Computed values

Formula	Space group	Case	Method	Remark	Result	lab value
Ir7Pt	Cmmm	Ga substituting for Pt, 1 in 4	r2SCAN	-	density of states within about 0.4 eV of the Fermi energy 0.955 states/eV per atom	-
TaW2MoS8	Pmm2	P substitutional on S (PS) (next to 2 Ta and 1 W), 1/16 substitution	PBE	-	density of states within about 0.4 eV of the Fermi energy 0.257 states/eV per atom	-
Si3CGe2	P3m1	neutral Ge vacancy (VGe) (site 2 of 2), 24 atoms/cell	LDA	-	density of states within about 0.4 eV of the Fermi energy 0.248 states/eV per atom	-
ordered Ta0.5Nb0.5C	P-6m2	neutral Nb vacancy (VNb), 32 atoms/cell	LDA	-	density of states within about 0.4 eV of the Fermi energy 0.342 states/eV per atom	-
HfTaSe2Te2	Pm	S substitutional on Se (SSe) (next to 2 Hf and 1 Ta), 1/8 substitution	PBE+D3(BJ)	-	density of states within about 0.4 eV of the Fermi energy 0.446 states/eV per atom	-
Ni	Fm-3m	-	LDA	-	density of states within about 0.4 eV of the Fermi energy 1.575 states/eV per atom; DOS spin polarization near E_F -62.34 %; maximum spin magnetic moment on a single atom 0.602 μ_B	ordered moment 0.62 μB (for Ni, neutron scattering)
LaRhSn	P-62m	-	PBE	-	density of states within about 0.4 eV of the Fermi energy 0.641 states/eV per atom	-
β-tin Si	I41/amd	-	r2SCAN	-	density of states within about 0.4 eV of the Fermi energy 0.335 states/eV per atom	-
TiMoS4	P-6m2	As substituting for S (next to 3 Ti), 1 in 16	GFN1-xTB (tight binding)	doubtful: it relaxed to a cell whose proportions differ from the given one's by over 8%	density of states within about 0.4 eV of the Fermi energy 0.338 states/eV per atom	-
SrSnP	P4/nmm	neutral P vacancy (VP), 24 atoms/cell	PBE	doubtful: the average over energy may be far from the value at the Fermi level itself, and can even change the other way	density of states within about 0.4 eV of the Fermi energy 0.242 states/eV per atom	-
HfZrCN	R3m	Bi substitutional on Zr (BiZr), with 14.3% bismuth	rev-vdW-DF2	-	density of states within about 0.4 eV of the Fermi energy 0.238 states/eV per atom	-
ordered Ge0.4Sn0.6	C2/m	neutral Sn vacancy (VSn) (next to 4 Sn), 30 atoms/cell	r2SCAN	-	density of states within about 0.4 eV of the Fermi energy 0.231 states/eV per atom	-
Ga5Al3N3Sb5	P3m1	-	LDA	-	density of states within about 0.4 eV of the Fermi energy 0.224 states/eV per atom	-
Cu3Ir	Pm-3m	-	PBEsol	-	density of states within about 0.4 eV of the Fermi energy 0.746 states/eV per atom; isotropic shear modulus μ (Hill approximation) 66.18 GPa; Young's modulus (Voigt–Reuss–Hill average) 180.2 GPa; maximum phonon frequency at Γ (simulation cell) 249.9 cm⁻¹; ħω_p (directional average) 5.217 eV; ⟨ρλ⟩ (orientational average) 7.987 10⁻¹⁶ Ω m²	-
FeCoNi2B4	Pm	Al substitutional on Fe (AlFe), 1/4 substitution	PBE	-	density of states within about 0.4 eV of the Fermi energy 0.422 states/eV per atom	-
In2Bi	P63/mmc	neutral Bi vacancy (VBi), 36 atoms/cell	r2SCAN+D4	-	density of states within about 0.4 eV of the Fermi energy 0.447 states/eV per atom	-
TiN	P63/mmc	neutral N vacancy (VN), 36 atoms/cell	PBEsol	-	density of states within about 0.4 eV of the Fermi energy 0.383 states/eV per atom	-
ordered Ta0.25Nb0.75	Fm-3m	-	PBE	-	density of states within about 0.4 eV of the Fermi energy 1.392 states/eV per atom; isotropic shear modulus μ (Hill approximation) 40.59 GPa; Young's modulus (Voigt–Reuss–Hill average) 113.1 GPa; maximum phonon frequency at Γ (simulation cell) 202.2 cm⁻¹; alloy formation energy referenced to the Im-3m phases of tantalum and niobium -1.756 meV atom⁻¹; polycrystalline Poisson's ratio ν (Hill average) 0.393	-
B11 TiAg	-	In substitutional on Ag (InAg), with 12.5% indium	PBEsol	-	density of states within about 0.4 eV of the Fermi energy 0.599 states/eV per atom	-
HfNb2VO8	P2/m	-	r2SCAN	-	density of states within about 0.4 eV of the Fermi energy 0.256 states/eV per atom; DOS spin polarization near E_F 80.31 %; maximum spin magnetic moment on a single atom 2.023 μ_B	-
CoPtNi	P3m1	-	PBE	-	density of states within about 0.4 eV of the Fermi energy 1.208 states/eV per atom; DOS spin polarization near E_F -66.94 %; maximum spin magnetic moment on a single atom 1.894 μ_B	-
Ge2SiC	P-4m2	Al substitutional on Ge (AlGe), 1/16 substitution	GFN1-xTB (tight binding)	-	density of states within about 0.4 eV of the Fermi energy 0.172 states/eV per atom	-
In2Ga2PSb3	R3m	S substitutional on Sb (SSb) (next to 4 Ga), with 8.33% sulfur	vdW-DF-cx	-	density of states within about 0.4 eV of the Fermi energy 0.105 states/eV per atom	-
ordered TiSi0.5Ge0.5	P21/m	Hf substitutional on Ti (HfTi) (site 1 of 4), 1/16 substitution	r2SCAN	-	density of states within about 0.4 eV of the Fermi energy 0.411 states/eV per atom	-